First-principles data

MnVO4 (space group No. 63), [100] axis strained uniaxially by +1.5% by LDA -> lattice parameter along the a axis 5.567 Å, lattice parameter b 8.077 Å, c-axis lattice parameter 5.616 Å, ρ 4.468 g/cc, mean distance to the closest neighbouring atom 1.741 Å, min. Mn–1NN distance 1.854 Å
ReMoS2Se2, two-dimensional crystal by GGA-PBE -> lattice parameter along the a axis 3.189 Å, lattice parameter b 5.652 Å, mean distance to the closest neighbouring atom 2.438 Å, geometric thickness (center to center of the outermost atoms) 3.425 Å, min. S–1NN distance 2.371 Å, longest S–neighbour distance in the first coordination sphere 2.475 Å
Ca6Mn2Sn7 (space group No. 12) by GGA-PBE -> lattice parameter along the a axis 14.62 Å, lattice parameter b 4.761 Å, c-axis lattice parameter 12.04 Å, cell angle beta (conventional cell) 93.10 degrees
ordered Cd0.2Zn0.8Te (space group No. 119), ε_biax = +0.5% in the (001) plane by GGA-PBE -> lattice parameter along the a axis 4.453 Å, c-axis lattice parameter 31.21 Å, ρ 5.431 g/cc, mean distance to the closest neighbouring atom 2.704 Å, min. Te–1NN distance 2.685 Å, longest Te–neighbour distance in the first coordination sphere 2.840 Å
GdAu3Al7 (space group No. 167) by PBE+U -> lattice parameter along the a axis 8.114 Å, c-axis lattice parameter 21.16 Å; vs expt.: a = 8.038 Å (single crystal, 295 K, single-crystal X-ray diffraction)
ordered InSe0.75S0.25 (space group No. 156), ordering with P3m1 symmetry, 17% of pairs unlike by PBE+D3(BJ) -> lattice parameter along the a axis 3.987 Å, c-axis lattice parameter 16.42 Å, ρ 5.350 g/cc, mean distance to the closest neighbouring atom 2.624 Å
Ta3AlC2 (space group No. 194), ε_biax = -1% in the (0001) plane by GGA-PBEsol -> lattice parameter along the a axis 3.046 Å, c-axis lattice parameter 19.26 Å, ρ 12.74 g/cc, mean distance to the closest neighbouring atom 2.285 Å, min. Al–1NN distance 2.842 Å, longest Al–neighbour distance in the first coordination sphere 3.046 Å; vs expt.: unstrained Ta3AlC2 (P63/mmc): a = 3.09, c = 19.135 Å (293 K, diffraction), density 12.2 g/cm³ (theoretical density from lattice parameters)
ordered Sc0.25In0.25Ga0.5N (space group No. 160) by GGA-PBE -> lattice parameter along the a axis 3.155 Å, c-axis lattice parameter 30.60 Å, ρ 6.707 g/cc, mean distance to the closest neighbouring atom 2.205 Å